Heusler MgNi2In [Fm-3m] was studied in PET-OMat-S (machine-learned potential), where its volume equals 15 Å³ per atom.

LiRuN [P63mc] was studied in SevenNet-0 (machine-learned potential), where its volume equals 13 Å³ per atom.

PdNi2 [C2/c] (-1.6% biaxial strain in the (010) plane) was studied in GGA-PBEsol, where its lattice constant a equals 4.381 Å, its lattice constant b equals 7.787 Å, its lattice constant c equals 4.387 Å, its density equals 10.57 g/cm³, its mean distance to the nearest neighbour equals 2.508 Å and its shortest distance from Ni to its first shell of neighbours equals 2.503 Å.

NbPtNi [Imm2] was studied in MACE-MPA-0 (machine-learned potential), where its shear modulus (Hill average) equals 81.49 GPa, its Young's modulus (Hill average) equals 217.4 GPa, its Poisson's ratio (Hill average) equals 0.334, its longitudinal speed of sound in a polycrystal equals 5.017 km/s, its transverse speed of sound in a polycrystal equals 2.504 km/s and its elastic Debye temperature equals 340.9 K.

Within r²SCAN, InI [Cmcm] is found to have a lattice constant a of 4.880 Å, a lattice constant b of 12.89 Å, a lattice constant c of 4.817 Å, a density of 5.300 g/cm³ and a mean distance to the nearest neighbour of 3.222 Å. In experiments on it, a = 4.763, b = 12.781, c = 4.909 Å (diffraction, on the paper's own axes) and the density is 5310 kg/m³.

Ba2LaNi3O7 [Pmmm] was studied in PET-OMat-S (machine-learned potential) (remark: without LO-TO splitting), where its highest zone-center phonon frequency equals 583 cm⁻¹.

Cs2AgYCl6 [Fm-3m] (at the lattice parameters of Cs2NaYCl6) was studied in HSE06@PBE, where its computed band gap equals 5.4 eV.

Within HSE06@PBE, ZrGe3O8 [C222] (-0.5% biaxial strain in the (001) plane) is found to have a computed band gap of 3.9 eV.

Co2NiSi6 [P-3m1] (-3.6% equibiaxial strain in (0001)) was studied in GGA-PBE, where its density of states within about 0.2 eV of the Fermi level equals 0.243 states/eV per atom, its energy relative to the unstrained cell equals 32.06 meV/atom and its mean in-plane stress, positive in tension equals -10.06 GPa.

Within PBE0, MgCdTi2O6 [R3] is found to have a computed band gap of 5.5 eV.

Within r²SCAN, orthorhombic Ba2LaCu3O7 (at 2.5 GPa) is found to have a longest distance from O to its first shell of neighbours of 1.971 Å and a change in volume of -1.923 %.

CdZn7Te8 [R3m] (+2% biaxial strain in the (0001) plane) was studied in GGA-PBE, where its hole mass (harmonic mean over directions) equals 0.222 m_e, its energy relative to the unstrained cell equals 5.985 meV/atom and its mean in-plane stress, positive in tension equals 1.610 GPa.

Within GGA-PBEsol, ReNiGe [F-43m] is found to have a density of 12.09 g/cm³, a mean distance to the nearest neighbour of 2.420 Å, a lattice constant a of 5.588 Å and a mean distance from the Ge site to its 4 nearest neighbours of 2.420 Å.

ScBa2Cu3O7 [Pmmm] (at 8 GPa) was studied in GGA-PBEsol, where its volume equals 12 Å³ per atom.

Within r²SCAN, NbSi2C3 [P3m1] (-2.4% equibiaxial strain in (11-20)) is found to have a strain normal to the (11-20) plane of 1.394 %.

SnSi5C6 [P3m1] (+3% uniaxial strain along [11-20]) was studied in DFT-LDA, where its computed band gap equals 0.4 eV.

GeSi2 [Imma] (at 4.5 GPa) was studied in PET-OMat-S (machine-learned potential), where its volume equals 20 Å³ per atom.

Within PBE+D3(BJ), ordered WSe0.5Te1.5 [P3m1] is found to have a lattice constant a of 3.442 Å, a lattice constant c of 13.50 Å, a density of 9.945 g/cm³ and a mean distance to the nearest neighbour of 2.665 Å.

TaMo3S5Se3 [P3m1] (+2% equibiaxial strain in (0001)) was studied in HSE, where its computed band gap equals 0.0 eV.

PdPtBiI [P3m1] was studied in GGA-PBE, where its formation energy equals -0.1 eV per atom.

ordered Mn3Ge0.5Si0.5 [P4/mmm] was studied in PET-OMat-S (machine-learned potential) (remark: not the ground state), where its lowest optical phonon at the zone centre (negative if imaginary) equals 161.4 cm⁻¹.

Ga2Al2PSb3 [R3m] was studied in GGA-PBEsol, where its formation energy equals -0.1 eV per atom.

BaIn4Si3 [P4/mmm] was studied in GGA-PBEsol, where its density of states within about 0.2 eV of the Fermi level equals 0.475 states/eV per atom.

Within PET-OMat-S (machine-learned potential), Ce2HfO6 [Immm] (ε_[100] = +1%, uniaxial) is found to have an energy relative to the unstrained cell of 0.626 meV/atom and a uniaxial stress, positive in tension of 1.609 GPa.